First-principles data

1. intermetallic Cu2CoSn (space group F-43m, #216), same cell size and shape as Au2CoSn: DFT-r2SCAN density of states within about 0.2 eV of the Fermi level 0.321 states/eV per atom, mean Fermi velocity 8.294 10⁵ m/s, spin polarisation near the Fermi level -22.24 %, largest spin moment on one atom 1.985 μB
2. CdAg2SiSe3Te (space group Cm, #8): r2SCAN0 computed smallest direct gap 2.121 eV
3. cadmium lithium arsenide (CdLi4As2) (space group R-3m, #166): DFT-PBEsol volume 16.7 Å³/atom
4. intermetallic LiIn3 (space group Pm-3m, #221): DFT-PBEsol bulk modulus 42 GPa
5. yttrium copper cobalt phosphide (YCuCoP2) (space group I-4m2, #119): DFT-PBEsol density of states within about 0.2 eV of the Fermi level 0.327 states/eV per atom
6. potassium lanthanum niobium oxide (KLa2NbO6) (space group C2/m, #12): DFT-r2SCAN energy of formation -3.36 eV/atom
7. intermetallic Ti2Pt3 (space group Cmcm, #63), uniaxial strain ∥ [001]: +0.8%: DFT-PBEsol density of states within about 0.2 eV of the Fermi level 0.642 states/eV per atom, energy relative to the unstrained cell 0.679 meV/atom, uniaxial stress, positive in tension 2.030 GPa
8. rubidium lithium zirconium sulfide (Rb2Li2ZrS4) (space group P1, #1): DFT-PBEsol energy of formation -1.29 eV/atom
9. MnSnS4 (space group P2/m), spins alternating (100) planes: r2SCAN+rVV10 density 4.045 g/cm³, mean distance to the nearest neighbour 2.411 Å
10. intermetallic FePtNi14 (space group Amm2, #38), under biaxial strain of -2.25% in the (100) plane, other dimensions fixed: EAM (force field) energy relative to the unstrained cell 16.99 meV/atom, mean in-plane stress, positive in tension -11.58 GPa
11. calcium cobalt germanide (CaCoGe) (space group Pnma, #62), pressurized to 6 GPa: DFT-r2SCAN volume 16.3 Å³/atom
12. chalcopyrite MgSiAs2 (space group I-42d): r2SCAN0 computed smallest direct gap 2.657 eV, median energy of the optical transitions 5.761 eV; vs experiment: band gap = 1.83 eV
13. Al4InAsSb4 (space group Imm2, #44): optPBE-vdW (remark: doubtful: it includes the strain energy of another functional's geometry) energy of formation -0.24 eV/atom
14. yttrium gallium antimonide (YGa2Sb) (space group P4/mmm, #123): DFT-HSE06 (remark: doubtful: it includes the strain energy of another functional's geometry) energy of formation -0.55 eV/atom
15. Cs3AuGe4 (space group Pmmn): MACE-MPA-0 (machine-learned potential) energy of formation -0.29 eV/atom
16. cobalt aluminum sulfide (Co3AlS4) (space group I-42m, #121): DFT-r2SCAN volume 18.3 Å³/atom
17. potassium iridium selenide (KIrSe2) (space group P-3m1, #164), same cell size and shape as KIrS2: DFT-PBEsol bulk modulus 113 GPa
18. Ta4RuFe3 (space group P4/mmm): DFT-HSE06 computed band gap 0.00 eV
19. intermetallic CoPt3 (space group P4/nmm, #129): DFT-r2SCAN (remark: doubtful) elastic constant C44 82.54 GPa, Poisson's ratio (Hill average) 0.367, longitudinal speed of sound in a polycrystal 4.336 km/s, transverse speed of sound in a polycrystal 1.990 km/s, elastic Debye temperature 275.2 K
20. Ga2BeSiN4 (space group I-42m, #121): DFT-r2SCAN density 4.902 g/cm³, mean distance to the nearest neighbour 1.810 Å, lattice constant a 4.282 Å, lattice constant c 8.594 Å, mean distance from the Ga site to its 4 nearest neighbours 1.928 Å
21. ruthenium gallium hydride (RuGaH6) (space group R-3, #148): DFT-r2SCAN net moment 0.12 μB/atom
22. HgCd5S3Te3 (space group Cm, #8), under biaxial strain of -0.8% in the (001) plane: DFT-HSE06 lattice constant a 16.17 Å, lattice constant b 4.378 Å, lattice constant c 10.56 Å, density 5.726 g/cm³, mean distance to the nearest neighbour 2.626 Å, shortest distance from Hg to its first shell of neighbours 2.605 Å
23. Ti2N2Se (space group P63/mmc, #194): SevenNet-l3i5 (machine-learned potential) volume 13.0 Å³/atom
24. strontium calcium iron nitride (SrCaFeN2) (space group C2/m, #12), uniaxial strain ∥ [100]: -1.5%: DFT-HSE06 net moment 0.00 μB/atom
25. intermetallic CrPt4Ni3 (space group I4/mmm, #139): DFT-PBEsol (remark: without LO-TO splitting) top optical phonon 277 cm-1
26. vanadium gallium boride (V2GaB) (space group P63/mmc, #194): DFT-HSE06 density of states within about 0.2 eV of the Fermi level 0.248 states/eV per atom
27. Ge5SSe3Te (space group R3m, #160), R3m-ordered, unlike-pair fraction 21%: SevenNet-l3i5 (machine-learned potential) volume 24.5 Å³/atom
28. intermetallic Ir7In (space group Fm-3m, #225): MACE-MPA-0 (machine-learned potential) bulk modulus 334 GPa
29. hafnium tin selenide (HfSn4Se10) (space group P-3m1, #164), under biaxial strain of -0.5% in the (0001) plane: rev-vdW-DF2 hole mass (harmonic mean over directions) 0.643 m_e, energy relative to the unstrained cell 0.507 meV/atom, mean in-plane stress, positive in tension -0.596 GPa
30. Ir3Ge4 (space group R-3m): vdW-DF-cx density of states within about 0.2 eV of the Fermi level 0.366 states/eV per atom
31. potassium barium antimonide (KBaSb) (space group P-62m, #189): AM05 elastic constant C13 14.58 GPa, elastic constant C33 43.95 GPa, elastic constant C44 14.74 GPa, Poisson's ratio (Hill average) 0.262, longitudinal speed of sound in a polycrystal 3.183 km/s, transverse speed of sound in a polycrystal 1.808 km/s
32. Co3Pd (space group P-6m2): PET-OMat-S (machine-learned potential) elastic constant C44 69.32 GPa, Poisson's ratio (Hill average) 0.301, longitudinal speed of sound in a polycrystal 5.455 km/s, transverse speed of sound in a polycrystal 2.909 km/s, elastic Debye temperature 420.9 K